Computed values

With r2SCAN+D3(BJ), we obtain for F5 Nb1 [#85] (remark: doubtful) an electron effective mass of 3.01 m_0.

Calculations on Rn [Fm-3m] with LDA yield an electron effective mass of 0.25 m_0.

With MS-B86bl, we obtain for Ba2 Pb4 Pd1 Pt1 [#38] a density of states within about 0.2 eV of the Fermi energy of 0.376 states/eV per atom.

Calculations on Bi3 Ga4 Sb1 [#160] with PET-OMat-S (machine-learned potential) yield an atomic volume of 32.9 Å³ per atom.

Calculations on Pd2 Pt5 W1 [#69] with MACE-MPA-0 (machine-learned potential) yield a formation enthalpy of -0.19 eV per atom.

With GGA-PBEsol, we obtain for F6 Rb1 Ru1 Tl1 [#216] (same cell size and shape as KTlRuF6) a magnetic moment per atom of 0.22 μB per atom.

With PET-OMat-S (machine-learned potential), we obtain for Hg3 Mg2 S1 Se4 [#160] a formation enthalpy of -0.59 eV per atom.

Calculations on MnCoGe [I4mm] with LDA (VWN) yield a magnetic moment per atom of 0.91 μB per atom. Measurements on MnCoGe (Pnma) find a saturation moment per atom of 1.387 μB (polycrystal, 5 K, SQUID magnetometry).

With r²SCAN, we obtain for Ag1 Au1 Pd4 Sn2 [#129] an atomic volume of 16.8 Å³ per atom.

Calculations on Hf1 Ni3 [#59] with r2SCAN-L yield an atomic volume of 12.9 Å³ per atom.

Calculations on Ge2 Mg4 Ni1 Pd1 [#187] with PET-OMat-S (machine-learned potential) yield an atomic volume of 17.5 Å³ per atom.

With RPA@r2SCAN, we obtain for Cd1 Pt2 Sc1 [#123] a formation enthalpy of -0.83 eV per atom.

With HSE12, we obtain for Hg2 Po1 Te1 [#123] (+1% strain applied along the [110] axis) a lowest q = 0 optical phonon frequency ν_opt (minus sign if imaginary) of 17.21 1/cm.

Calculations on Br3 Cl4 Cs4 I1 Sn2 [#38] with HSE06 yield an electron effective mass of 0.28 m_0.

Calculations on C2 Hf1 V2 [#166] (-1.5% strain applied along the [11-20] axis) with MVS yield a density of states within about 0.2 eV of the Fermi energy of 0.363 states/eV per atom.

Calculations on ordered Sr0.5Ca0.5O [#166] ((0001) in-plane biaxial strain of -1%) with LDA yield a calculated lowest direct band-gap energy E_dir of 3.506 eV.